Calculated properties

Calculations on hexagonal Zr<sub>2</sub>S (#194) with r2SCAN yield a density of 5.808 g cm⁻³, a ⟨d<sub>NN</sub>⟩ of 2.653 angstrom, an a of 3.446 angstrom, a unit-cell edge length c of 11.92 angstrom and a mean distance between the sulfur site and the 6 closest atoms of 2.653 angstrom. With AM05, we obtain for orthorhombic MoNb<sub>2</sub>Ta<sub>4</sub> (#65) (remark: doubtful: it includes the strain energy of another functional's geometry) an energy of mixing ΔE<sub>mix</sub> (reference states: Ta<sub>4</sub>Nb<sub>3</sub> and Ta<sub>4</sub>Mo<sub>3</sub>, both in space group P6/mmm) of -4.077 meV atom⁻¹. With r2SCAN, we obtain for trigonal CaCs<sub>2</sub>O<sub>2</sub> (#164) an electron effective mass m* of 0.54 m0. With r2SCAN, we obtain for tetragonal In<sub>2</sub>CsClBr<sub>2</sub> (#139) a calculated band-gap energy of 2.3 eV. With HSE06, we obtain for Zr4CuAg (P4/mmm) a formation energy of -0.1 eV/atom. Calculations on ZrAu6Al (P4/mmm) with EAM (force field) (remark: doubtful: it relaxed to a cell whose proportions differ from the given one's by over 8%) yield a C<sub>44</sub> of 32.66 GPa, a Poisson's ratio from the Hill-averaged bulk and shear moduli of 0.430, an isotropic aggregate V<sub>P</sub> of 3.176 km s⁻¹, a polycrystalline shear wave velocity of 1.116 km s⁻¹ and a Debye temperature (elastic) of 143.7 K. With LMBJ, we obtain for CoPS4 (C2/m) a hole eff. mass (directional harmonic avg.) of 0.729 m0. Calculations on Hf4GeSi (I422) with r2SCAN yield a formation energy of -0.8 eV/atom. Calculations on monoclinic Ag<sub>2</sub>PtNiO<sub>4</sub> (#10) (+1.5% [010] uniaxial strain) with HSE06 yield a calculated direct gap E<sub>g</sub>,dir of 2.180 eV, an elastic strain energy of 2.183 meV atom⁻¹ and a σ (uniaxial, tension positive) of 3.658 GPa. With PET-MAD-S 1.6 (machine-learned potential), we obtain for hexagonal TaLuN<sub>2</sub> (#194) a C<sub>44</sub> of 176.9 GPa, a Poisson's ratio from the Hill-averaged bulk and shear moduli of 0.214, an isotropic aggregate V<sub>P</sub> of 5.880 km s⁻¹, a polycrystalline shear wave velocity of 3.548 km s⁻¹ and a Debye temperature (elastic) of 516.0 K. Calculations on rhombohedral Cd<sub>4</sub>MgSe<sub>2</sub>Te<sub>3</sub> (#160) with r2SCAN yield an a of 4.506 angstrom, a unit-cell edge length c of 55.11 angstrom, a density of 5.217 g cm⁻³ and a ⟨d<sub>NN</sub>⟩ of 2.730 angstrom. With BEEF-vdW, we obtain for trigonal TaZrTiS<sub>6</sub> (#156) (remark: doubtful: it relaxed to a cell whose proportions differ from the given one's by over 8%) a formation energy of -1.3 eV/atom. With mBJ, we obtain for Na2PbI4 (Cmmm) (+1.2% biaxial strain in the (001) plane) a calculated band-gap energy of 3.7 eV. Calculations on orthorhombic Ag<sub>2</sub>InSb (#47) with r2SCAN (remark: doubtful: it relaxed to a cell whose proportions differ from the given one's by over 8%) yield an atomic volume of 23 Å³ per atom. Calculations on tetragonal XeCl<sub>2</sub> (#139) with GLLB-SC yield a calculated band-gap energy of 5.5 eV. With PBEsol, we obtain for cubic Cd<sub>4</sub>SO<sub>3</sub> (#215) an atomic volume of 18 Å³ per atom. Calculations on orthorhombic MoTi<sub>3</sub> (#63) with BEEF-vdW yield a formation energy of 0.0 eV/atom. With HSE06+D3(BJ), we obtain for alpha-SeO<sub>2</sub> ((001) plane strained biaxially by -1%) an atomic volume of 14 Å³ per atom. In the lab, unstrained SeO2 (P42/mbc) shows a volume of 14.58 Å³/atom (139 K, diffraction). Calculations on K2NaBi (P63/mmc) with r²SCAN+D3(BJ)-ATM yield a hole eff. mass (directional harmonic avg.) of 0.622 m0. With r2SCAN, we obtain for Ni5Cu (P4/mmm) an electronic density of states near the Fermi level (within about 0.2 eV) of 1.125 states/eV per atom, a spin polarisation near the Fermi level of -75.18 % and a maximum spin magnetic moment on a single atom of 0.814 μ_B. Calculations on monoclinic PtBaSb<sub>2</sub> (#10) with optB88-vdW yield an electronic density of states near the Fermi level (within about 0.2 eV) of 0.157 states/eV per atom and an average v<sub>F</sub> of 5.241 10⁵ m/s. Calculations on Mn5S4Se (Cm) with r2SCAN (remark: not the ground state; without LO-TO splitting) yield a highest phonon wavenumber at q = 0 (without LO–TO splitting) of 301 cm⁻¹. Calculations on ScRhIr2 (P4/mmm) with HSE06 yield a B<sub>0</sub> of 250 GPa. With DD-r²SCANH, we obtain for β-V<sub>2</sub>Mg<sub>2</sub>O<sub>7</sub> ((010) plane strained biaxially by -2%) a calculated direct gap E<sub>g</sub>,dir of 5.459 eV.